SrCuP in P63/mmc, on the lattice of BaCuP / r²SCAN / electronic density of states near the Fermi level (within about 0.2 eV): 0.125 states/eV per atom
ilmenite-type magnesium metastannate / HSE (remark: without LO-TO splitting) / highest Γ-point phonon frequency: 651 cm-1
CrAlS3 in Cmc21 / HSE / calculated bandgap energy: 2.10 eV
Rb2SrIn in P4/mmm / HSE / G_VRH: 2.43 GPa / VRH-averaged elastic modulus E: 6.46 GPa / C11: 8.38 GPa / C12: 4.12 GPa / C13: 5.89 GPa / C33: 9.79 GPa
ZnRh3 in P-6m2 / PET-OMat-S (machine-learned potential) / average volume per atom: 14.1 A^3/atom
paraelectric barium aluminate / r2SCAN+D3(BJ)-ATM / lowest zone-center optical phonon frequency (negative if imaginary): 62.80 cm-1 / average ε∞: 2.862 / orientationally averaged refractive index in the long-wavelength limit: 1.692 / birefringence (ne − no): 0.011 [experiment: BaAl2O4 (P63): refractive index = 1.683 (at 589 nm)]
Ge in C2/m / LDA / average volume per atom: 22.7 A^3/atom [experiment: Ge (Fd-3m): volume = 22.63 Å³/atom (diffraction)]
orthorhombic ruthenium diboride, +0.5% biaxial strain in the (100) plane / MACE-MPA-0 (machine-learned potential) / strain energy per atom: 0.894 meV/atom / average of the two in-plane principal stresses (tension taken as positive): 3.174 GPa
AlB2-type HfB2 in P6/mmm / r²SCAN / electronic density of states near the Fermi level (within about 0.4 eV): 0.093 states/eV per atom / Drude ħω_p (rms average over x, y and z): 4.835 eV / ħω_p,ab: 4.917 eV / c-axis Drude plasma frequency: 4.667 eV / ⟨ρλ⟩ (orientational average): 21.69 10⁻¹⁶ Ω m² / ab-plane ρ × λ: 20.97 10⁻¹⁶ Ω m²
NbMo in Cmm2 / GGA-PBEsol / average volume per atom: 16.3 A^3/atom
La6MnZnN2 in I4/mmm, +2.4% biaxial strain in the (110) plane / TM / net spin moment: 0.39 μB/atom
BaSrMg4 in Imm2 / r²SCAN / electrical resistivity at 300 K: 43.4 micro-ohm cm
AlB3N4 in P-4m2, +1.2% biaxial strain in the (001) plane / GGA-PBEsol / strain energy per atom: 4.045 meV/atom / average of the two in-plane principal stresses (tension taken as positive): 7.777 GPa
GaB3As3Sb in P3m1 / GGA-PBEsol / average volume per atom: 16.7 A^3/atom
Lu6NbO12 in R-3 / GGA-PBEsol (remark: without LO-TO splitting) / highest Γ-point phonon frequency: 743 cm-1
ZrSiC2 in Pmn21, on the lattice of TiSiC2 / r²SCAN / ⟨dNN⟩: 1.889 Å / ⟨d⟩ from the Zr site to its 4 NNs: 2.123 Å